Simulation summary

With DFT-HSE06, we obtain for KGaSiSe4 (space group I222) a calculated least direct gap of 2.93 eV.
Calculations on Sr5V3O13 (space group P-3) with r²SCAN+U yield a volume of 15.2 Å³ per atom.
With DFT-r2SCAN, we obtain for Y2ScTiGe2 (space group Cm) a shear modulus of 57 GPa and a Young's modulus of 140 GPa.
With DFT-HSE06, we obtain for Sr3GeO (space group R-3) a calculated band gap of 0.00 eV.
With DFT-r2SCAN, we obtain for zirconia (ZrO2) (space group C2/m) a volume of 14.8 Å³ per atom. As measured, ZrO2 (P21/c) has a volume of 11.88 Å³/atom (diffraction).
Calculations on LiTi16Ta5C14O9 (space group P1) with DFT-r2SCAN yield an elongation of the equilibrium shape of 1, a flatness of the equilibrium shape of 1.63, a share of the equilibrium shape on its main form of face of 26 %, a mean surface energy of the equilibrium shape of 1.45 J/m², a formation energy of a 5 nm particle of -1.549 eV per atom and a sphericity of the equilibrium shape of 0.81.
Calculations on Ni2SiAs (space group P21/m) with DFT-r2SCAN yield a density of 6.96 g/cm³, an energy above competing phases of 84 meV/atom, a cohesive energy of 4.55 eV/atom and a states at Fermi level of 0.42 per eV per atom.
Calculations on NaAl3Si2F18 (space group P-3m1) with DFT-r2SCAN yield a volume of 14.4 Å³ per atom.
With r²SCAN+rVV10, we obtain for the CsLi2Ba2Pt2(001) surface (space group I4/mmm) a work function of 1.91 eV.
With DFT-r2SCAN, we obtain for ScW2Mo (space group P3m1) a shear modulus of 74 GPa and a Young's modulus of 198 GPa.
Calculations on the SmNb3O9(011) surface (space group Pna21) with DFT-r2SCAN yield a surface energy of 1.15 J/m².
Calculations on Cu3AsO4 (space group I-42m) with HSE06+D3 yield a magnetic moment of 0.00 μB per atom.